{"compound": "pavonite (AgBi₃S₅)", "system": "(100) in-plane biaxial strain of -1.5%", "method": "HSE", "theoretical Eg^dir [eV]": 1.205, "lab value": "unstrained AgBi3S5 (C2/m): band gap = 0.6 eV (polycrystal, 295 K, diffuse reflectance absorption edge)"}